Relaxed structures from a DFT study of Nb on Si's site in HfSiO4 (I41/amd)

They can include metastable forms and reference structures, such as a clean host or a free molecule. Learned potentials proposed many of the starting structures, and made any amorphous part.

A periodic cell (Hf16NbO64Si15, charge -5), relaxed in r2SCAN with forces of up to 0.14 eV/Å left:
96
Lattice="6.5812 -6.5812 5.9708 6.5812 6.5812 5.9708 -6.5812 -6.5812 5.9708" pbc="T T T"
O -1.251 -1.676 2.647
O 1.185 -1.714 2.664
Si -0.043 -1.687 3.721
Hf 3.219 1.579 3.777
O 3.211 -2.925 4.129
O 3.282 -0.504 4.137
O -0.086 -2.903 4.796
O -0.083 -0.489 4.813
Hf 0.032 -5.029 5.163
Si 3.191 -1.721 5.208
O 1.925 -5.175 5.44
O 4.391 -4.964 5.46
O -2.142 -4.965 5.621
O 4.467 1.591 5.64
O -4.566 -4.901 5.662
O 2.052 1.61 5.748
O 1.976 -1.662 6.268
O 4.389 -1.685 6.297
Hf 6.432 -1.941 6.647
Si -3.328 -4.996 6.72
Hf -0.095 -1.716 6.688
Hf 6.561 4.921 6.661
Si 3.286 1.631 6.763
O 6.753 -6.308 6.95
Si 4.338 -4.723 7.075
O -0.015 -3.793 7.095
O 6.518 0.365 7.073
O 6.462 2.81 7.058
O -0.065 -6.231 7.151
O -3.327 -6.249 7.753
O 3.552 -6.098 7.846
O -3.296 -3.812 7.827
O 3.234 -3.703 7.818
O 3.273 0.404 7.822
O 3.292 2.868 7.808
Nb 6.595 -4.542 7.935
Si 6.473 1.594 8.132
Hf -3.336 -8.321 8.212
Hf 3.281 -8.141 8.182
Si -0.015 -4.995 8.186
Hf 3.287 -1.684 8.227
O 7.492 -2.733 8.252
O -1.278 -1.814 8.537
O -1.26 -8.314 8.579
O 1.198 -8.254 8.584
O 1.178 -1.729 8.581
O 5.351 -1.55 8.648
O 8.073 -0.81 9.247
O 5.269 1.587 9.232
O 7.677 1.784 9.172
O -1.235 -4.99 9.266
O 1.202 -5.008 9.261
O 7.865 -5.14 9.499
O 5.313 -4.853 9.461
Si -0.036 -8.287 9.642
Si -0.072 -1.783 9.618
Si 6.711 -1.641 9.61
Hf 3.273 -4.962 9.731
Hf 3.245 1.643 9.721
Hf 9.685 1.488 9.785
O 3.217 -9.453 10.104
O 3.211 -7.034 10.126
O 3.253 -2.878 10.116
O 10.27 -0.504 10.123
O 9.776 -2.904 10.161
O 3.198 -0.445 10.152
O -0.043 -9.52 10.698
O -0.079 -7.061 10.685
O -0.037 -2.981 10.708
O -0.045 -0.569 10.671
O 6.678 -2.85 10.768
O 6.298 -0.503 10.838
Hf -0.102 -11.659 11.118
Hf 6.58 -4.968 11.146
Si 3.208 -8.257 11.201
Hf -0.04 -5.038 11.176
Si 3.253 -1.681 11.199
Si 9.89 -1.64 11.187
O 2.026 -4.983 11.612
O 4.459 -4.98 11.665
O 4.438 -8.274 12.234
O 1.985 -8.253 12.262
O 2.038 -1.751 12.258
O 4.448 -1.745 12.284
O 11.067 -1.742 12.3
O 8.661 -1.548 12.254
Hf 6.541 -1.671 12.6
Si 3.233 -4.999 12.715
O 6.54 -6.217 13.088
O 6.567 -3.753 13.064
O 3.232 -6.232 13.75
O 3.201 -3.765 13.753
Si 6.527 -4.977 14.14
Hf 3.044 -8.296 14.24
O 5.292 -4.955 15.165
O 7.779 -4.977 15.191

A periodic cell (Hf16NbO64Si15, charge -5, atomic moments summing to 1.6 μB), relaxed in r2SCAN:
96
Lattice="6.5812 -6.5812 5.9708 6.5812 6.5812 5.9708 -6.5812 -6.5812 5.9708" pbc="T T T"
O -1.262 -1.709 2.654
O 1.176 -1.702 2.653
Si -0.047 -1.681 3.718
Hf 3.226 1.571 3.776
O 3.211 -2.943 4.123
O 3.29 -0.517 4.139
O -0.081 -2.892 4.801
O -0.092 -0.476 4.799
Hf 0.02 -5.017 5.174
Si 3.202 -1.742 5.204
O 1.917 -5.177 5.454
O 4.391 -4.996 5.467
O -2.164 -4.949 5.621
O 4.473 1.579 5.642
O -4.601 -4.934 5.686
O 2.057 1.616 5.724
O 1.991 -1.672 6.266
O 4.411 -1.717 6.285
Hf 6.463 -1.94 6.63
Hf 6.553 4.891 6.644
Si -3.344 -4.993 6.726
Hf -0.092 -1.709 6.683
Si 3.281 1.624 6.752
O 6.612 -6.34 6.928
Si 4.344 -4.786 7.087
O -0.015 -3.791 7.096
O 6.547 0.362 7.081
O 6.455 2.796 7.052
O -0.065 -6.223 7.15
O -3.322 -6.245 7.76
O -3.327 -3.803 7.83
O 3.291 -3.712 7.815
O 3.265 0.397 7.81
O 3.277 2.856 7.808
O 3.574 -6.116 7.863
Nb 6.672 -4.542 7.863
Si 6.473 1.591 8.138
Hf -3.34 -8.327 8.21
Hf 3.28 -8.164 8.188
Si -0.002 -4.991 8.19
Hf 3.297 -1.69 8.222
O 7.463 -2.64 8.363
O -1.278 -1.821 8.53
O -1.263 -8.299 8.577
O 1.197 -8.249 8.581
O 1.181 -1.738 8.57
O 5.346 -1.55 8.64
O 5.26 1.584 9.227
O 7.664 1.821 9.183
O -1.226 -4.996 9.269
O 1.216 -5.004 9.263
O 8.105 -0.731 9.309
O 7.872 -5.164 9.463
O 5.329 -4.728 9.481
Si -0.039 -8.283 9.633
Si -0.069 -1.783 9.606
Si 6.732 -1.616 9.612
Hf 3.318 -4.953 9.743
Hf 3.24 1.634 9.714
Hf 9.656 1.452 9.795
O 3.196 -9.464 10.112
O 3.216 -7.041 10.129
O 3.228 -2.868 10.117
O 10.308 -0.52 10.134
O 3.198 -0.438 10.15
O 9.765 -2.91 10.161
O -0.034 -0.563 10.649
O -0.049 -9.524 10.676
O -0.061 -7.077 10.705
O -0.039 -2.977 10.707
O 6.699 -2.813 10.799
O 6.275 -0.481 10.836
Hf -0.114 -11.649 11.062
Hf 6.571 -4.94 11.117
Si 3.211 -8.261 11.205
Hf -0.027 -5.04 11.175
Si 3.247 -1.673 11.198
Si 9.891 -1.651 11.193
O 2.032 -4.983 11.613
O 4.463 -5.002 11.676
O 4.44 -8.279 12.234
O 1.988 -8.258 12.273
O 11.064 -1.778 12.304
O 2.032 -1.733 12.259
O 4.441 -1.744 12.283
O 8.668 -1.534 12.263
Hf 6.538 -1.661 12.595
Si 3.234 -5.003 12.721
O 6.546 -6.219 13.081
O 6.563 -3.749 13.061
O 3.197 -3.764 13.746
O 3.23 -6.234 13.756
Si 6.521 -4.979 14.123
Hf 3.033 -8.284 14.264
O 5.288 -4.959 15.156
O 7.769 -4.978 15.187

A periodic cell (Hf16NbO64Si15, charge -2, atomic moments summing to 0.8 μB), relaxed in r2SCAN with forces of up to 0.41 eV/Å left:
96
Lattice="6.5812 -6.5812 5.9708 6.5812 6.5812 5.9708 -6.5812 -6.5812 5.9708" pbc="T T T"
O -1.227 -1.693 2.664
O 1.207 -1.631 2.665
Si -0.01 -1.663 3.741
Hf 3.272 1.636 3.775
O 3.378 -0.43 4.105
O 3.205 -2.846 4.181
O 0.056 -2.87 4.83
O -0.093 -0.426 4.782
Si 3.248 -1.6 5.229
Hf 0.041 -4.955 5.251
O 2.093 -5.119 5.595
O -4.513 -4.957 5.643
O -2.081 -4.965 5.655
O 4.472 -4.861 5.673
O 2.133 1.636 5.722
O 4.548 1.627 5.674
O 2.008 -1.276 6.2
O 4.477 -1.674 6.296
Si -3.305 -4.95 6.727
Hf 0.042 -1.663 6.732
Hf 6.582 -1.651 6.68
Hf 6.576 4.896 6.688
Si 3.268 -4.775 6.829
Si 3.349 1.614 6.779
O 6.522 -6.27 7.047
O 6.636 -3.627 6.98
O -0.102 -3.746 7.13
O 6.59 0.426 7.137
O 6.581 2.849 7.148
O 0.007 -6.167 7.154
O 2.499 -3.406 7.26
O -3.321 -6.169 7.797
O 3.181 -6.127 7.81
O -3.307 -3.737 7.811
O 3.327 2.853 7.832
O 3.36 0.4 7.857
Hf -3.302 -8.234 8.223
Hf 3.281 -8.202 8.209
Si 0.01 -4.939 8.232
O 4.409 -4.079 8.236
Hf 3.309 -1.793 8.173
Si 6.584 1.629 8.222
Nb 6.195 -4.958 8.39
O -1.221 -8.214 8.607
O 1.217 -8.21 8.608
O -1.217 -1.688 8.629
O 1.213 -1.609 8.616
O 5.388 -1.592 8.613
O 7.82 -1.652 8.652
O -1.213 -4.949 9.307
O 1.219 -4.93 9.322
O 5.387 1.641 9.321
O 7.807 1.63 9.286
O 7.818 -4.936 9.479
Si -0.002 -8.21 9.676
Si 0.005 -1.646 9.692
Si 6.584 -1.643 9.701
Hf 3.298 1.6 9.721
Hf 3.416 -4.997 9.802
Hf 9.86 1.627 9.789
O 3.281 -9.478 10.138
O 3.307 -7.061 10.131
O 3.246 -2.885 10.12
O 9.892 -2.879 10.136
O 9.912 -0.464 10.116
O 3.284 -0.444 10.157
O 0.006 -9.437 10.713
O 0.002 -7.01 10.771
O 0.006 -2.864 10.778
O 6.529 -2.883 10.757
O -0.016 -0.434 10.759
O 6.576 -0.449 10.804
Hf -0.015 -11.496 11.224
Si 3.305 -8.27 11.214
Hf 0.026 -4.943 11.191
Si 3.274 -1.67 11.198
Si 9.868 -1.66 11.205
Hf 6.636 -4.962 11.291
O 2.07 -4.953 11.677
O 4.511 -4.946 11.659
O 4.522 -8.257 12.287
O 2.088 -8.221 12.285
O 2.067 -1.682 12.288
O 4.494 -1.681 12.277
O 8.637 -1.686 12.261
O 11.07 -1.655 12.295
Si 3.29 -4.948 12.742
Hf 6.568 -1.652 12.686
O 6.522 -6.174 13.16
O 6.573 -3.707 13.159
O 3.305 -6.173 13.802
O 3.295 -3.724 13.808
Hf 3.303 -8.245 14.193
Si 6.568 -4.944 14.219
O 7.803 -4.951 15.268
O 5.356 -4.928 15.303

A periodic cell (Hf16NbO64Si15, charge -2, atomic moments summing to 2.2 μB), relaxed in r2SCAN with forces of up to 0.28 eV/Å left:
96
Lattice="6.5812 -6.5812 5.9708 6.5812 6.5812 5.9708 -6.5812 -6.5812 5.9708" pbc="T T T"
O -1.239 -1.666 2.67
O 1.204 -1.597 2.675
Si -0.018 -1.611 3.743
Hf 3.282 1.636 3.792
O 3.235 -2.866 4.131
O 3.343 -0.443 4.169
O 0.009 -2.867 4.791
O -0.005 -0.453 4.89
Hf -0.031 -4.937 5.202
Si 3.281 -1.666 5.234
O 2.019 -5.08 5.536
O -4.502 -4.999 5.627
O -2.089 -4.958 5.662
O 4.425 -4.839 5.67
O 4.548 1.629 5.671
O 2.144 1.612 5.77
O 4.493 -1.771 6.314
O 2.058 -1.572 6.278
Si -3.32 -4.947 6.736
Si 3.154 -4.926 6.692
Hf 0.02 -1.667 6.731
Hf 6.592 -1.69 6.678
Hf 6.555 4.959 6.686
Si 3.377 1.589 6.798
O 6.718 -3.672 6.938
O 6.44 -6.203 6.98
O -0.018 -6.158 7.125
O -0.046 -3.741 7.112
O 6.598 0.439 7.105
O 6.565 2.875 7.139
O 2.676 -3.707 7.625
O -3.322 -6.151 7.829
O 3.272 -6.149 7.763
O -3.317 -3.716 7.79
O 3.361 0.364 7.849
O 3.342 2.834 7.843
Hf -3.316 -8.224 8.219
Hf 3.288 -8.236 8.215
Si -0.023 -4.945 8.21
Hf 3.352 -1.834 8.235
Si 6.577 1.641 8.19
Nb 6.22 -4.945 8.483
O -1.235 -8.189 8.591
O 1.208 -8.189 8.592
O -1.219 -1.696 8.613
O 7.83 -1.669 8.646
O 1.215 -1.636 8.592
O 5.412 -1.464 8.604
O 4.692 -3.851 8.754
O 7.804 1.639 9.242
O 1.162 -5.011 9.322
O -1.241 -4.926 9.28
O 5.379 1.637 9.302
O 7.853 -4.873 9.53
Si -0.015 -8.201 9.663
Hf 3.265 -4.922 9.676
Si 0.012 -1.666 9.677
Si 6.589 -1.642 9.696
Hf 3.289 1.598 9.724
Hf 9.858 1.634 9.694
O 3.269 -9.465 10.133
O 3.288 -7.035 10.09
O 9.893 -2.874 10.127
O 3.301 -0.442 10.141
O 9.899 -0.444 10.108
O 3.046 -2.851 10.178
O -0.01 -9.44 10.677
O -0.009 -0.443 10.722
O -0.035 -7.015 10.773
O 0.006 -2.874 10.771
O 6.538 -2.864 10.785
O 6.593 -0.439 10.795
Hf -0.014 -11.502 11.244
Si 3.296 -8.231 11.186
Hf 0.019 -4.947 11.201
Si 9.863 -1.657 11.191
Si 3.23 -1.638 11.217
Hf 6.694 -4.962 11.325
O 2.069 -4.958 11.642
O 4.524 -4.92 11.554
O 2.087 -8.187 12.268
O 4.512 -8.24 12.265
O 4.474 -1.663 12.267
O 8.638 -1.673 12.259
O 11.061 -1.674 12.281
O 2.049 -1.598 12.327
Si 3.326 -4.938 12.662
Hf 6.555 -1.639 12.67
O 6.549 -6.16 13.171
O 6.572 -3.707 13.164
O 3.309 -3.72 13.749
O 3.341 -6.152 13.754
Hf 3.298 -8.241 14.167
Si 6.572 -4.934 14.237
O 5.346 -4.931 15.295
O 7.814 -4.943 15.268

A periodic cell (Hf16NbO64Si15, charge -4, atomic moments summing to 0.8 μB), relaxed in r2SCAN with forces of up to 0.13 eV/Å left:
96
Lattice="6.5812 -6.5812 5.9708 6.5812 6.5812 5.9708 -6.5812 -6.5812 5.9708" pbc="T T T"
O -1.251 -1.671 2.644
O 1.176 -1.691 2.649
Si -0.043 -1.687 3.723
Hf 3.226 1.578 3.775
O 3.211 -2.924 4.128
O 3.285 -0.502 4.141
O -0.074 -2.908 4.792
O -0.083 -0.495 4.822
Hf 0.037 -5.033 5.164
Si 3.201 -1.723 5.208
O 1.937 -5.167 5.443
O 4.41 -4.981 5.466
O -2.146 -4.967 5.618
O 4.472 1.594 5.637
O -4.576 -4.894 5.67
O 2.056 1.613 5.74
O 1.993 -1.665 6.279
O 4.412 -1.706 6.288
Hf 6.464 -1.848 6.618
Si -3.328 -4.989 6.721
Hf -0.087 -1.721 6.689
Hf 6.556 4.911 6.663
Si 3.288 1.628 6.758
O 6.697 -6.263 6.931
O -0.058 -6.231 7.144
Si 4.283 -4.793 7.08
O -0.014 -3.792 7.096
O 6.511 0.366 7.068
O 6.468 2.81 7.059
O -3.332 -6.239 7.76
O 3.518 -6.118 7.849
O -3.29 -3.805 7.83
O 3.257 -3.708 7.818
O 3.278 0.4 7.815
O 3.293 2.861 7.809
Nb 6.574 -4.585 7.976
Si 6.477 1.593 8.135
Hf -3.335 -8.313 8.212
Hf 3.273 -8.169 8.189
Si -0.012 -4.996 8.183
O 7.439 -2.785 8.206
Hf 3.275 -1.683 8.221
O -1.275 -1.8 8.544
O -1.26 -8.303 8.586
O 1.198 -8.255 8.587
O 1.177 -1.725 8.586
O 5.354 -1.59 8.614
O 8.056 -0.854 9.191
O 5.273 1.585 9.23
O 7.686 1.763 9.171
O -1.229 -4.996 9.27
O 1.2 -5.001 9.267
O 7.853 -5.165 9.495
O 5.31 -4.861 9.489
Si -0.035 -8.279 9.64
Si -0.07 -1.76 9.625
Si 6.701 -1.661 9.604
Hf 3.255 1.639 9.719
Hf 3.263 -4.962 9.755
Hf 9.693 1.499 9.782
O 3.219 -9.454 10.108
O 3.218 -7.035 10.128
O 3.246 -2.877 10.119
O 10.246 -0.505 10.123
O 3.204 -0.445 10.144
O 9.775 -2.907 10.153
O -0.041 -9.503 10.716
O -0.059 -7.066 10.708
O -0.041 -2.955 10.723
O -0.045 -0.542 10.675
O 6.675 -2.863 10.762
O 6.304 -0.511 10.822
Hf -0.089 -11.625 11.076
Si 3.217 -8.254 11.202
Hf -0.04 -5.017 11.168
Hf 6.58 -4.979 11.172
Si 3.25 -1.675 11.199
Si 9.886 -1.648 11.188
O 2.023 -4.982 11.62
O 4.456 -4.979 11.674
O 4.44 -8.28 12.244
O 1.991 -8.234 12.265
O 2.028 -1.727 12.256
O 4.444 -1.739 12.286
O 11.069 -1.743 12.299
O 8.658 -1.561 12.255
Hf 6.539 -1.671 12.595
Si 3.232 -4.993 12.725
O 6.544 -6.216 13.093
O 6.568 -3.75 13.064
O 3.244 -6.224 13.761
O 3.197 -3.755 13.754
Si 6.532 -4.973 14.137
Hf 3.084 -8.29 14.238
O 7.778 -4.969 15.198
O 5.304 -4.944 15.173

A periodic cell (Hf16NbO64Si15, charge -3, atomic moments summing to 1.5 μB), relaxed in r2SCAN with forces of up to 0.31 eV/Å left:
96
Lattice="6.5812 -6.5812 5.9708 6.5812 6.5812 5.9708 -6.5812 -6.5812 5.9708" pbc="T T T"
O -1.235 -1.65 2.624
O 1.196 -1.68 2.661
Si -0.034 -1.665 3.714
Hf 3.214 1.609 3.772
O 3.266 -2.879 4.144
O 3.301 -0.466 4.158
O -0.054 -2.886 4.784
O -0.074 -0.48 4.821
Hf 0.071 -4.959 5.214
Si 3.253 -1.682 5.231
O 4.429 -5.073 5.454
O 1.981 -4.986 5.493
O -4.531 -4.958 5.607
O -2.116 -4.972 5.635
O 4.471 1.631 5.644
O 2.05 1.63 5.761
O 4.449 -1.687 6.326
O 2.023 -1.647 6.283
Hf 6.556 4.876 6.644
Si -3.323 -4.966 6.715
Hf -0.05 -1.702 6.683
Hf 6.541 -1.681 6.716
Si 3.291 1.636 6.77
O 6.711 -6.319 6.879
Si 4.186 -4.855 7.062
O -0.026 -3.763 7.129
O 6.462 0.406 7.08
O 6.504 2.823 7.098
O -0.025 -6.213 7.168
O 7.438 -3.291 7.391
O -3.356 -6.201 7.781
O 3.408 -6.145 7.832
O -3.225 -3.77 7.814
O 3.227 -3.715 7.819
O 3.302 0.402 7.824
O 3.31 2.866 7.826
Nb 6.466 -4.757 7.988
Hf -3.327 -8.267 8.226
Hf 3.274 -8.182 8.205
Si -0.016 -4.979 8.208
Hf 3.252 -1.696 8.216
Si 6.483 1.608 8.167
O -1.241 -8.305 8.622
O 1.193 -8.279 8.64
O -1.278 -1.753 8.57
O 1.176 -1.737 8.575
O 5.342 -1.706 8.648
O 7.79 -1.308 8.734
O 7.712 1.614 9.193
O -1.235 -4.995 9.287
O 1.188 -4.986 9.298
O 5.297 1.616 9.265
O 7.824 -5.098 9.51
O 5.274 -4.856 9.549
Si -0.056 -1.774 9.621
Si -0.033 -8.312 9.711
Si 6.561 -1.603 9.723
Hf 3.275 1.638 9.736
Hf 3.249 -4.951 9.777
Hf 9.728 1.593 9.783
O 3.242 -9.443 10.134
O 3.281 -7.024 10.108
O 3.231 -2.879 10.141
O 9.769 -2.899 10.131
O 3.246 -0.46 10.125
O 9.902 -0.497 10.091
O -0.044 -0.544 10.64
O -0.052 -7.065 10.745
O -0.034 -2.954 10.732
O -0.039 -9.512 10.81
O 6.641 -2.846 10.774
O 6.434 -0.441 10.84
Hf -0.06 -11.675 11.06
Si 3.259 -8.219 11.199
Hf -0.057 -5.01 11.17
Hf 6.567 -4.968 11.198
Si 3.262 -1.668 11.208
Si 9.831 -1.668 11.192
O 2.011 -4.98 11.643
O 4.45 -4.967 11.724
O 11.059 -1.696 12.249
O 4.474 -8.262 12.261
O 2.06 -8.058 12.258
O 2.043 -1.712 12.265
O 4.474 -1.692 12.286
O 8.631 -1.62 12.291
Hf 6.552 -1.665 12.688
Si 3.217 -4.968 12.751
O 6.555 -6.215 13.098
O 6.563 -3.741 13.085
O 3.239 -6.186 13.807
O 3.182 -3.726 13.785
Si 6.546 -4.973 14.139
Hf 3.19 -8.257 14.177
O 5.325 -4.961 15.188
O 7.785 -4.97 15.2

A periodic cell (Hf16NbO64Si15, charge -2, atomic moments summing to 0.8 μB), relaxed in r2SCAN with forces of up to 0.12 eV/Å left:
96
Lattice="6.5812 -6.5812 5.9708 6.5812 6.5812 5.9708 -6.5812 -6.5812 5.9708" pbc="T T T"
O -1.231 -1.602 2.643
O 1.19 -1.645 2.654
Si -0.024 -1.657 3.729
Hf 3.208 1.613 3.784
O 3.278 -2.858 4.133
O 3.294 -0.449 4.17
O -0.033 -2.888 4.785
O -0.04 -0.487 4.856
Hf 0.106 -4.962 5.212
Si 3.267 -1.675 5.231
O 2.023 -4.962 5.51
O 4.509 -4.971 5.524
O -4.476 -4.998 5.561
O 4.485 1.622 5.645
O -2.077 -4.957 5.665
O 2.06 1.628 5.784
O 2.053 -1.654 6.301
O 4.487 -1.702 6.303
Hf 6.559 -1.619 6.633
Si -3.314 -4.969 6.71
Hf -0.022 -1.699 6.694
Hf 6.567 4.908 6.651
O 6.859 -3.609 6.827
Si 3.31 1.624 6.776
O 6.717 -6.266 6.866
O -0.001 -6.183 7.126
Si 4.098 -4.934 7.121
O -0.003 -3.744 7.127
O 6.504 0.414 7.111
O 6.508 2.846 7.112
O -3.362 -6.18 7.799
O -3.392 -3.752 7.793
O 3.34 0.39 7.826
O 3.343 2.853 7.832
O 3.28 -6.185 7.858
O 3.212 -3.729 7.851
Nb 6.417 -4.866 8.116
Hf -3.327 -8.252 8.219
Hf 3.27 -8.209 8.217
Si -0.018 -4.964 8.196
Hf 3.261 -1.711 8.22
Si 6.517 1.632 8.184
O -1.249 -8.182 8.571
O 1.197 -8.209 8.598
O 5.353 -1.764 8.608
O -1.254 -1.734 8.587
O 1.193 -1.711 8.59
O 7.768 -1.678 8.613
O 7.75 1.62 9.207
O -1.255 -4.958 9.259
O 1.16 -4.968 9.319
O 5.335 1.62 9.284
Si -0.039 -8.212 9.639
O 7.802 -5.036 9.579
Si -0.032 -1.71 9.643
O 5.244 -4.968 9.655
Si 6.561 -1.684 9.696
Hf 3.318 1.617 9.724
Hf 3.215 -4.965 9.829
Hf 9.767 1.615 9.821
O 3.267 -9.46 10.124
O 9.848 -2.901 10.136
O 3.283 -0.473 10.111
O 9.855 -0.492 10.103
O 3.248 -7.036 10.153
O 3.234 -2.892 10.156
O -0.067 -9.451 10.645
O -0.019 -0.471 10.652
O -0.04 -7.019 10.75
O -0.029 -2.898 10.753
O 6.576 -2.877 10.798
O 6.544 -0.461 10.757
Hf 0.028 -11.551 11.044
Si 3.267 -8.257 11.207
Hf -0.062 -4.95 11.17
Si 3.27 -1.668 11.206
Si 9.848 -1.675 11.201
Hf 6.553 -4.976 11.277
O 1.996 -4.965 11.667
O 4.438 -4.965 11.783
O 4.475 -8.274 12.285
O 2.045 -8.197 12.261
O 2.053 -1.691 12.27
O 4.486 -1.666 12.271
O 8.638 -1.68 12.28
O 11.072 -1.652 12.264
Hf 6.563 -1.649 12.66
Si 3.196 -4.963 12.785
O 6.558 -6.204 13.125
O 6.555 -3.72 13.122
O 3.188 -6.204 13.815
O 3.186 -3.719 13.811
Hf 3.252 -8.254 14.191
Si 6.549 -4.961 14.162
O 5.336 -4.969 15.219
O 7.802 -4.957 15.203
